evGW0@r2SCAN gives rhombohedral CaPdF6 (R-3, rhombohedral) a theoretical E_g (direct) of 6.803 eV.

DFT (PBEsol) gives MgHf2C (R-3m) an atomic volume of 17.7 Å³/atom.

DFT (PBEsol) gives trigonal Al3InN4 (P3m1, trigonal) an atomic volume of 11.7 Å³/atom.

r2SCAN meta-GGA predicts that tetragonal InBaN (P4/nmm, tetragonal) has a D(E) averaged from about 0.2 eV below to about 0.2 eV above E_F of 0.249 states/eV per atom.

r2SCAN meta-GGA predicts that orthorhombic ScGdO3 (Pnma, orthorhombic) (remark: without LO-TO splitting) has a highest Γ-point phonon frequency of 664 cm⁻¹. In the lab, ScGdO3 (Pnma) shows a highest zone-centre phonon of 669 cm⁻¹ (single crystal, polarized Raman scattering at room temperature).

r2SCAN meta-GGA predicts that cubic PdRhV6 (Pm-3, cubic) has a λ_ep of 0.749 and a conduction-electron mean free path at 300 K of 2.078 nm.

SevenNet-0 (machine-learned potential) gives monoclinic In3Sc2YS6 (C2/m, monoclinic) a heat of formation of -1.36 eV per atom.

DFT (PBEsol) predicts that cubic FeNbP (F-43m, cubic) (using the NbFeAs cell parameters) has a net magnetization of 0.00 μB/atom.